When ScPdP (F-43m) is calculated with DFT-LDA, the V/N is 16.9 Å^3/atom.
We ran HSE06+D3(BJ) on TiVS4 (P2/m) and found that its V/N is 17.3 Å^3/atom.
We ran OFR2 on InAu2Sb (Pmmm) and found that its V/N is 22.5 Å^3/atom.
Experiment gives KInTe2 (I4/mcm) a volume of 33.78 Å³/atom (296 K, diffraction). We ran PET-OMat-S (machine-learned potential) on KInTe2 (I4/mcm) and found that its V/N is 36.5 Å^3/atom.
When Zr2N (P42/mnm) is calculated with PET-OMAD-S (machine-learned potential), the V/N is 15.7 Å^3/atom.
When ordered Cd0.25Zn0.75O (P3m1) is calculated with GGA-PBEsol, the V/N is 12.7 Å^3/atom.
We ran r2SCAN meta-GGA on KNaTeBr4Cl2 (C2) and found that its V/N is 34.8 Å^3/atom.
We ran r2SCAN meta-GGA on AlGa5N6 (R3) and found that its V/N is 11.3 Å^3/atom.
When GeO2 (P42/mnm) is measured, the volume is 9.26 Å³/atom (diffraction). When alpha-PbO2-type GeO2 (Pbcn) is calculated with GGA-PBEsol, the V/N is 9.2 Å^3/atom.
When wurtzite Si0.5Ge0.5 (P63mc) (+1.2% (0001) biaxial strain) is calculated with GFN1-xTB (tight binding), the V/N is 23.6 Å^3/atom.
We ran r2SCAN meta-GGA on Ag2CdGeS4 (I-42m) and found that its V/N is 23.0 Å^3/atom.
We ran HSE06 hybrid DFT on Ag2YInI6 (R3) and found that its V/N is 38.6 Å^3/atom.
When CaThBr6 (C2/m) is calculated with rVV10, the V/N is 35.4 Å^3/atom.
We ran optPBE-vdW on Pt3Si (I4/mcm) and found that its V/N is 15.3 Å^3/atom.
We ran HSE06 hybrid DFT on CoNi3 (I4/mmm) (remark: doubtful: it relaxed to a cell whose proportions differ from the given one's by over 8%) and found that its V/N is 11.2 Å^3/atom.
When HgZn4Se2Te3 (R3m) (+1.2% uniaxial strain parallel to [11-20]) is calculated with PET-OMat-S+D3(BJ) (machine-learned potential), the V/N is 27.4 Å^3/atom.